Simulation summary

According to r²SCAN+rVV10, BaThO<sub>3</sub> [Pnma] has an energy of formation of -3.68 eV per atom.
According to r2SCAN meta-GGA, Re5RuN2 [Pmc21] has a net moment of 0.00 μB per atom.
According to r2SCAN meta-GGA, Zr<sub>3</sub>WC<sub>4</sub>(0 2 1) [Cmmm] has a work function of 3.30 eV.
At the r2SCAN meta-GGA level, RuCuAl2 [P4/mmm] shows a bulk modulus of 174 GPa.
At the r2SCAN meta-GGA level, IrCu [C2/m] shows a density of 16.50 g/cm³, an energy above competing phases of 29 meV/atom, a cohesive energy of 5.46 eV/atom and a states at Fermi level of 0.59 per eV per atom.
According to HSE06 hybrid DFT, cubic ThTaN<sub>3</sub> has a calculated band gap of 0.88 eV.
At the r²SCAN+rVV10 level, AlSb [Pbam] shows a volume of 29.8 Å³ per atom. Experimentally, AlSb (F-43m) has a volume of 28.86 Å³/atom (diffraction).
According to HSE06 hybrid DFT, Li<sub>3</sub>NbS<sub>4</sub> [I-42m] has a calculated least direct gap of 3.58 eV and a calculated band gap with spin-orbit coupling of 3.37 eV.
According to r²SCAN+rVV10, CsAg<sub>2</sub>I<sub>3</sub> [P-4m2] has a net moment of 0.00 μB per atom.
At the r2SCAN meta-GGA level, AlZr<sub>3</sub>N<sub>2</sub>(10-10) [P6<sub>3</sub>/mmc] (remark: on (10−10), O next to Zr, H to Al and Zr) shows an energy of H2O's fragments side by side in r2SCAN of -2.06 eV.
At the r²SCAN+rVV10 level, K<sub>3</sub>SbO<sub>3</sub>(1 1 0) [P2<sub>1</sub>3] shows a surface energy of 0.43 J/m².
According to r2SCAN meta-GGA, IrPd<sub>4</sub>Cu<sub>9</sub>Ga<sub>2</sub> [Cmmm] has a volume of 12.9 Å³ per atom.